According to r2SCAN+rVV10, calomel (HgCl) has a cell parameter a of 4.411 angstrom and a lattice constant c of 11.014 angstrom. Measurements on HgCl (I4/mmm) find a = 4.478, c = 10.91 Å (calomel, 299 K, X-ray diffraction).
According to PBE+D3, Ba2ZrS4 (space group I4/mmm) has a formation energy from the elements of -2.01 eV/atom.
According to PBE, spinel CdCr2O4 (space group Fd-3m) has a formation energy from the elements of -1.73 eV/atom.
According to r2SCANh, yttrium iron garnet (Y3Fe5O12) has a computed direct band gap of 2.88 eV. As measured, it has a band gap of 2.8 eV.
At the rVV10 level, NiWO4 (space group P2/c) shows a cell parameter a of 4.607 angstrom, a b of 5.736 angstrom, a lattice constant c of 4.981 angstrom and a β angle of 89.92 °. Experiment gives NiWO4 (P2/c) a = 4.599, c = 4.907 Å (monoclinic wolframite, diffraction, on the paper's own axes).
At the r2SCANh level, wurtzite ZnO (space group No. 186) shows a Debye temperature of 409 K. Experiment gives it a Debye temperature of 416 K (wurtzite, extrapolated to 0 K).
At the r2SCAN0 level, rhombohedral CdCl2 (space group No. 166) (remark: without LO-TO splitting) shows a highest Γ-point phonon frequency of 227 cm⁻¹.
At the HSEsol level, hexagonal Li3N (space group No. 191) shows a computed band gap Eg of 2.05 eV. As measured, Li3N (P6/mmm) has a band gap of 2.18 eV (hexagonal alpha-Li3N, single crystal, optical measurement).
At the vdW-DF3-opt2 level, LuRh2 Laves phase shows a magnetization M of 0.00 μ_B/atom.
According to MS2, Reuss's bound, as under hydrostatic pressure, ferroelectric NaNO2 has an incompressibility of 28 GPa. In experiments on it, the bulk modulus is 21.9 GPa (single crystal, diamond-anvil single-crystal XRD).
According to LAK, TiBe12 (space group I4/mmm) has a magnetization M of 0.00 μ_B/atom.
At the PBE level, CdI2-type CoBr2 shows a formation energy from the elements of -0.31 eV/atom. In experiments on it, the formation enthalpy is -220.9 kJ/mol, or -0.7632 eV/atom (C6, 298 K).
At the r2SCAN+rVV10 level, trigonal BiTeI (space group No. 156) (remark: of the electrons alone, at long wavelengths) shows a refractive index of 3.25 and an optical birefringence of 0.749.
According to r2SCAN+D4, γ-CuI (remark: without LO-TO splitting) has a highest Γ-point phonon frequency of 136 cm⁻¹. In experiments on it, the highest zone-centre phonon is 133.3 cm⁻¹ (zinc blende (gamma), single crystal, 10 K, first-order Raman scattering).
At the r2SCAN+rVV10 level, tetragonal GdRh2Si2 (space group No. 139) (remark: in its own antiferromagnetic order) shows a magnetization M of 0.00 μ_B/atom.
According to r2SCANh, wolframite-type MgMoO4 (space group No. 13) has a cell volume per atom of 10.8 Å³ per atom. Measurements on MgMoO4 (C2/m) find a volume of 13.23 Å³/atom (293 K, diffraction).
According to r2SCAN+D3, monoclinic BaIn2O4 (space group No. 14) has a formation energy from the elements of -2.20 eV/atom.
At the vdW-DF3-opt2 level, α-GeSe (space group No. 62) shows a computed band gap Eg of 0.61 eV. As measured, it has a band gap of 1.2 eV (optical).
At the optB88-vdW level, cubic FeO (space group No. 225) (remark: in its own antiferromagnetic order) shows a magnetization M of 0.00 μ_B/atom.
At the PBEsol level, Sr2PbO4-type Cd2SnO4 shows a formation energy from the elements of -1.40 eV/atom.
At the AM05 level, stannite-type Cu2CoSnS4 shows a cell volume per atom of 18.7 Å³ per atom. Measurements on it find a volume of 19.63 Å³/atom (diffraction).
At the r2SCAN+D3 level, orthorhombic EuF3 (space group No. 62) shows a computed direct band gap of 0.79 eV.
According to BEEF-vdW, orthorhombic K3Cu3Th2S7 (space group No. 63) has a formation energy from the elements of -1.37 eV/atom.
At the optB86b-vdW level, monoclinic CsInTe2 (space group No. 15) shows a cell parameter a of 12.375 angstrom, a b of 12.376 angstrom, a lattice constant c of 18.221 angstrom and a β angle of 99.69 °.